First-principles data

formula & symmetry & expt. & theory & cell volume per atom [Å^3/atom] \\
\hline
cadmium antimonide (CdSb) & Pbca & volume = 28.46 Å³/atom (diffraction) & PBE+D3 & 29.4 \\